Simulation summary

We ran MS1 on Zr2NiSi2 [Immm] (on the lattice of Zr2PdSi2) and found that its calculated VBM–CBM gap is 0.0 eV. We ran DFT (PBEsol) on Rb<sub>2</sub>BaCd<sub>2</sub>S<sub>4</sub> [No. 12] and found that its enthalpy of formation is -1.2 eV/atom. When Mn<sub>2</sub>FeIr<sub>2</sub>CoAl<sub>2</sub> [No. 115] is calculated with PET-OMat-S (machine-learned potential), the V/N is 13 Å3/atom. When Sb<sub>2</sub>O<sub>3</sub> [No. 11] is calculated with HSE06+BSE, the exciton binding energy (lowest direct state) is 0.525 eV, the photon energy of the first optically allowed exciton resonance is 3.417 eV and the index of refraction at 589 nm (excitons included) is 2.400. In the lab, Sb2O3 (phase not stated) shows a refractive index of 2.087. When C<sub>6</sub>H<sub>9</sub>N<sub>3</sub>Se<sub>2</sub> [No. 4] is calculated with rVV10 (remark: doubtful), the harmonic mean of the directional hole effective masses is 1.860 m₀. We ran DFT (r2SCAN) on Ti<sub>5</sub>ZnPb<sub>2</sub> [No. 139] and found that its N(E) within ~0.2 eV of E<sub>F</sub> is 1.128 states/eV per atom. When TiAlB4 [P6/mmm] (+3% biaxial strain in the (11-20) plane) is calculated with PBEsol+DMFT, the max. long-lived d moment (PM state) is 0.082 μB, the max. d-shell μ<sub>inst</sub> is 1.555 μB and the quasiparticle mass renormalisation is 1.072. We ran PET-OMAD-S (machine-learned potential) on Na<sub>2</sub>GeI<sub>4</sub> [No. 139] and found that its frequency of the lowest Γ-point optical mode (negative values denote imaginary frequencies) is -61.04 1/cm. We ran PET-MAD-S 1.6+D3(BJ) (machine-learned potential) on epsilon-FeSi [P213] (+1.5% uniaxial strain along [110]) and found that its strain energy E<sub>s</sub> is 2.414 meV/atom and its uniaxial stress (tension positive) is 4.967 GPa. We ran PBEsol+SOC on Fe2Co2Si [R-3m] (on the lattice of Fe2Co2Al) and found that its net magnetization is 1.4 μB/atom. When Nb<sub>5</sub>Mo [No. 65] is calculated with DFT (LDA), the N(E) within ~0.2 eV of E<sub>F</sub> is 1.279 states/eV per atom. We ran DFT (PBEsol) on Mn<sub>3</sub>Pt [No. 194] and found that its enthalpy of formation is -0.2 eV/atom. When ordered In<sub>0.1</sub>Ga<sub>0.1</sub>Al<sub>0.8</sub>As<sub>0.4</sub>Sb<sub>0.6</sub> [No. 6] is calculated with B1WC, the calculated VBM–CBM gap is 0.8 eV. We ran SCAN+rVV10 on Ga<sub>2</sub>AlPSe<sub>3</sub> [No. 8] (keeping the Ga<sub>2</sub>AlAsSe<sub>3</sub> lattice) and found that its effective mass of electrons is 0.14 m₀. We ran DFT (PBEsol) on LaZrPd<sub>6</sub> [No. 123] (uniaxial [100] strain of +1.5%, laterally clamped) and found that its N(E) within ~0.2 eV of E<sub>F</sub> is 0.184 states/eV per atom, its strain energy E<sub>s</sub> is 2.776 meV/atom and its uniaxial stress (tension positive) is 3.510 GPa. When C<sub>6</sub>H<sub>12</sub> [No. 14] (external pressure of 3 GPa) is calculated with HSE06+D3, the cell parameter a is 4.974 angstrom, the unit cell dimension b is 10.46 angstrom, the c lattice constant is 9.612 angstrom, the crystal density is 1.224 g/cc, the mean nearest-neighbor separation is 1.090 angstrom and the min. C–1NN distance is 1.086 angstrom. Experimentally, C6H12 (P21/c) has a = 5.393 Å (single crystal, 110 K, single-crystal X-ray diffraction, on the paper's own axes).